{"compound": "V0.75Nb0.25As2", "space_group": "C2/m", "system": "statistically disordered mixed crystal", "method": "r²SCAN", "volume [Å³ per atom]": 16.6}
{"compound": "CsSm(CO3)2", "space_group": "C2/c", "method": "r²SCAN", "volume [Å³ per atom]": 14.8}
{"compound": "Sr4Hf2.286Ti0.714O10", "space_group": "I4/mmm", "system": "statistically disordered mixed crystal", "method": "r²SCAN", "volume [Å³ per atom]": 14.0}
{"compound": "alpha-bismuth telluride", "experimental value": "volume 33.87 Å³/atom (diffraction)", "method": "r2SCAN+rVV10", "volume [Å³ per atom]": 35.1}
{"compound": "In2TiO5 (indium titanate)", "space_group": "Pnma", "method": "r²SCAN", "volume [Å³ per atom]": 11.9}
{"compound": "InAs0.511P0.489", "space_group": "F-43m", "system": "statistically disordered mixed crystal", "method": "r2SCAN+rVV10", "volume [Å³ per atom]": 26.8}
{"compound": "Ga0.5V1.5O3", "space_group": "C2/c", "system": "statistically disordered mixed crystal", "method": "r2SCAN+U", "volume [Å³ per atom]": 10.1}
{"compound": "BiMnVO5", "space_group": "P-1", "method": "r2SCAN+U", "volume [Å³ per atom]": 14.1}
{"compound": "Cu2CdSnTe3.6S0.4", "space_group": "I-42m", "system": "statistically disordered mixed crystal", "method": "r2SCAN+rVV10", "volume [Å³ per atom]": 28.7}
{"compound": "Ca2Hf7O16", "space_group": "R-3", "experimental value": "volume 12.21 Å³/atom (diffraction)", "method": "r²SCAN", "volume [Å³ per atom]": 12.2}
{"compound": "CuGa0.625Al0.375Se2", "space_group": "I-42d", "system": "statistically disordered mixed crystal", "method": "r²SCAN", "volume [Å³ per atom]": 21.7}
{"compound": "PdSb0.75Te0.25", "space_group": "P63/mmc", "system": "statistically disordered mixed crystal", "method": "r²SCAN", "volume [Å³ per atom]": 20.9}
{"compound": "HoBiI6", "space_group": "C2", "method": "r2SCAN+rVV10", "volume [Å³ per atom]": 42.7}
{"compound": "Zr0.25Ti0.75O2", "space_group": "Pbca", "system": "statistically disordered mixed crystal", "method": "r²SCAN", "volume [Å³ per atom]": 11.4}
{"compound": "Y0.25La0.75VO3", "space_group": "P21/c", "system": "statistically disordered mixed crystal", "method": "r2SCAN+U", "volume [Å³ per atom]": 12.0}
{"compound": "Ga2AlN3", "space_group": "Imm2", "method": "r²SCAN", "volume [Å³ per atom]": 11.1}